ZB InP by DFT (PBE) => average volume per atom 26.5 Å^3/atom [experiment: volume 25.03 Å³/atom (diffraction)]